DFT results

Formula; Symmetry; Case; Theory; Remark; Result; measured
InAl(OH)2F4; Imma; -; HSE06; -; "theoretical least direct gap 5.74 eV; density 2.88 g/cm³; energy above competing phases 27 meV/atom"; -
TiTa2FeCoGeC3; P4mm; -; PBEsol; -; formation energy -0.59 eV per atom; -
Zr3N; Pnma, #62; (011)-oriented surface; r2SCAN; -; surface energy 2.07 J/m²; -
CuWNO6; P1; -; r2SCAN+rVV10; -; volume 11.5 Å³ per atom; -
Dy3CuSiS7; P63, #173; -; r2SCANh; 4f levels left out; theoretical least direct gap 2.89 eV; -
Ta2Mo2O11; R-3m, #166; -; r2SCAN+rVV10; -; bulk modulus 55 GPa; -
CuVO3; R3c, #161; -; r2SCAN+U; -; magnetic moment 0.00 μB per atom; -
GeV2S5; P-4m2; -; r2SCAN+rVV10; -; "largest atomic moment 1.45 μB; magnetisation 0.00 T; lead of parallel spins over the best other order -19 meV per magnetic atom"; -
alpha-LiErO2; -; -; r2SCAN; -; electronic permittivity by r2SCAN 3.53; -
Sc4Co2Pd5Sn4; P-42m, #111; -; r2SCAN; -; volume 17.8 Å³ per atom; -
BiTa7O19; P-6c2, #188; -; r2SCANh; -; formation energy -2.96 eV per atom; -
LiFe2Pd3Al6; P-3m1, #164; -; r2SCAN; -; "shear modulus 71 GPa; Young's modulus 181 GPa"; -
ScTi3Mn4; Im-3m; -; r2SCAN; -; "largest atomic moment 3.25 μB; magnetisation 0.69 T; size of the spin polarisation at Fermi level 65 %"; -
alpha-MnAs; P63/mmc; -; r2SCAN; -; bulk modulus 70 GPa; bulk modulus 28.8 GPa (single crystal, Reuss value from compliances measured by Dörfler and Bärner)
Mn2FeRuO6; R-3, #148; -; r2SCAN+U; -; magnetic moment 0.20 μB per atom; -
Cu2Cd2O5; P42/m, #84; -; r2SCAN; the magnetic order is undecided; magnetic moment 0.06 μB per atom; -